Simulation summary

Crystal & Space group & System & Functional & Result \\
\hline
CsZr2N3 & P-3m1 & - & r²SCAN & relative area of the most exposed facet family in the Wulff construction 58 %; elongation of the Wulff shape 1; sphericity (Wulff construction) 0.62; E$_f$ of a 5 nm nanoparticle -1.355 eV atom⁻¹ \\
CdZnSi2P4 & I-4 & - & r²SCAN & r2SCAN high-frequency relative permittivity 9.63 \\
Pd16AlBi7 & I4mm & - & r²SCAN & ΔH$_f$ -0.28 eV atom⁻¹ \\
Sr2LaAlO5 & P21/c & - & an estimate of Ce³⁺'s light (PBEsol ΔSCF and a learned potential's force constants) & estimated Stokes shift of the Ce³⁺ emission 0.22 eV; estimated FWHM of each of the two Ce³⁺ emission bands at 300 K 195 meV \\
Ti3WN5 & R3m & - & r²SCAN & ΔH$_f$ -1.25 eV atom⁻¹ \\
barium ruthenate & P3 & - & r²SCAN & crystallographic density D$_x$ 6.48 g cm⁻³; energy above the convex hull of competing phases 16 meV atom⁻¹; atomisation energy per atom 5.40 eV atom⁻¹ \\
La$_6$Cu$_5$Sb$_8$ & I$\bar{4}$ & - & r²SCAN & volume per atom 25.3 Å³/atom \\
ZnBe$_3$Te$_4$ & Pmn2$_1$ & H interstitial & r2SCAN, against HSE06's band edges & donor level below the CBM 1.89 eV; acceptor ionization energy 0.71 eV; deepest defect transition level, from the nearer of the VBM and CBM 0.71 eV; H⁺ interstitial formation energy at the valence band edge 1.50 eV \\